First-principles data

formula & symmetry & system & method & result & observed \\
\hline
GaAlN₂ & R-3m, rhombohedral & -0.8% uniaxial deformation along [0001] & PET-MAD-S 1.6 (machine-learned potential) & mean atomic volume 8.7 Å³/atom & - \\
TaMo2 & P-3m1 & - & PET-MAD-S 1.6 (machine-learned potential) & min. optical phonon freq. at Γ (imag. as negative) 131.6 cm-1 & - \\
Zn₂SeTe & P-4m2, tetragonal & -2.4% (001) biaxial strain & PBEsol & elastic modulus C33 91.42 GPa; elastic modulus C44 33.91 GPa; strain energy 7.594 meV atom⁻¹; ⟨σ_∥⟩ (tension positive) -1.841 GPa; Poisson's ratio (Hill) 0.322; polycrystalline longitudinal sound velocity 4.134 km s⁻¹ & - \\
Ga2AlN3 & P3m1 & - & PBE+SOC & theoretical minimum direct band gap 2.144 eV & Ga2AlN3 (alloy, P63mc): band gap 4.09 eV (film, photoluminescence peak) \\